Calculated properties

Within r2SCAN meta-GGA, InAl3As2Sb2 (space group R3m) (at 1.5 GPa) is found to have a volume of 27 Å3/atom. Within DFT (PBEsol), Cu2CrInO4 (space group C2/m) (remark: not the ground state) is found to have a volume of 12 Å3/atom. Within r2SCAN meta-GGA, In2BiSbS6 (space group Pmn21) is found to have a volume of 25 Å3/atom. In the lab, FeTe2 (Pnnm) at ambient pressure shows a volume of 21.44 Å³/atom (diffraction). Within DFT (PBEsol), marcasite FeTe2 (at 4.5 GPa) is found to have a volume of 20 Å3/atom. PbP (space group P-3m1) was studied in DFT-LDA, where its volume equals 23 Å3/atom. BaIr2Cu (space group R3m) was studied in r2SCAN meta-GGA, where its volume equals 23 Å3/atom. Pb2SnSTe2 (space group P3m1) (at 1.5 GPa) was studied in DFT (PBEsol), where its volume equals 29 Å3/atom. In experiments on unstrained MgGeO3 (R-3), the volume is 9.67 Å³/atom (diffraction). Within WC, ilmenite-type MgGeO3 (space group R-3) (-2% uniaxial strain along [0001]) is found to have a volume of 10 Å3/atom.